DFT results

[r2SCAN] Ni₄TiSnO₈ (F4̄3m) (remark: not the ground state): mean atomic volume = 11 Å3/atom
[RPBE] Rh₂AgCu₃ (Pm): mean atomic volume = 14 Å3/atom
[SevenNet-l3i5 (machine-learned potential)] half-Heusler TaFeSb (F-43m): formation energy from the elements = -0.3 eV atom⁻¹
[PBEsol] ordered Ba₀.₂₅Ca₀.₇₅O (C2/m): mean atomic volume = 15 Å3/atom
[LDA] fluorite-type SrF₂: lowest q = 0 optical phonon frequency ν_opt (minus sign if imaginary) = 236.6 cm-1, relative permittivity εr (electronic contribution, averaged over directions) = 2.328, n_avg (long-wavelength limit, mean over directions) = 1.526, birefringence (ne − no) = 0.000; vs measured: electronic permittivity = 2.07 (fluorite, 80 K), refractive index = 1.4371 (at 632.8 nm)
[PBEsol] Ba2ZrTiO6 (Pmm2): formation energy from the elements = -3.3 eV atom⁻¹
[PBEsol] InAl₂Sb₃ (Imm2) (remark: without LO-TO splitting): maximum zone-center phonon frequency (no LO-TO splitting) = 307 cm-1
[PBE] orthorhombic BaTiO₃ (remark: without LO-TO splitting): maximum zone-center phonon frequency (no LO-TO splitting) = 551 cm-1; vs measured: highest zone-centre phonon = 532 cm⁻¹ (Raman scattering)
[PBE] BaPbZr₂O₆ (P4/mmm): effective mass of electrons = 0.92 m0
[r2SCAN] YLuRu₆C₄ (P6/mmm), (0001) biaxial strain, ε = +1.5%: mean atomic volume = 13 Å3/atom
[HSE06@PBE] ordered Cd₀.₂₅Zn₀.₇₅Te (Amm2), under uniaxial strain of +2.4% in the [001] direction, other dimensions fixed: calculated minimum direct band gap = 1.493 eV
[PBEsol] NbSiC2 (P3m1): lowest q = 0 optical phonon frequency ν_opt (minus sign if imaginary) = 82.19 cm-1
[PBE] Pb2InTaO6 (P4/mmm): unit cell dimension a = 4.122 Å, c = 8.375 Å, crystal density = 9.409 g/cm³, mean nearest-neighbour distance = 2.173 Å
[r2SCAN] Mg₂Mn₂OF₆ (Fd3̄m): net magnetization = 0.0 μB per atom
[LDA] EuZnSiSe₄ (Ama2): mean atomic volume = 24 Å3/atom
[LDA] Zn₃CSe (Pmmm): mean density of states in a window of roughly ±0.2 eV centred on EF = 0.152 states/eV per atom
[LDA] CoPd (P6₃/mmc): mean atomic volume = 12 Å3/atom
[AM05] H₄CoO₂BrCl (Cm), ferromagnetic (110) planes stacked antiferromagnetically: net magnetization = 0.0 μB per atom
[PBE] LiCrAsCl (P3m1): net magnetization = 0.8 μB per atom
[LAK] AlGaPAs (Pmc21), +2.4% shear strain between [001] and [010]: hole eff. mass (directional harmonic avg.) = 0.330 m0
[rev-vdW-DF2] CuBiH₄ (Cmmm), pressure: 2 GPa: unit cell dimension a = 6.219 Å, b lattice parameter = 6.917 Å, c = 3.038 Å, crystal density = 7.028 g/cm³, mean nearest-neighbour distance = 1.758 Å, shortest Cu nearest-neighbour distance = 1.601 Å
[r2SCAN] Na₅Mn₄FeO₁₀ (R3̄m): net magnetization = 1.1 μB per atom
[WC] Ruddlesden–Popper Li₂SrNb₂O₇ (I4/mmm): effective mass of electrons = 0.40 m0
[PBE+D3(BJ)] Bi₃SbSe₃Te₃ (Pm): formation energy from the elements = -0.3 eV atom⁻¹